First-principles data

compound, symmetry, functional, volume [Å³ per atom], experiment
TiTaW2Mo4, P4/mmm, DFT-LDA, 15.3, -
Co3Hf3Ge2Si, P-6, MACE-MPA-0 (machine-learned potential), 15.0, -
ordered Si0.5Sn0.5, Fm-3m, r2SCAN meta-GGA, 22.2, -
cubic CsPbBr3, Pm-3m, PW91, 43.2, volume 40.45 Å³/atom (diffraction)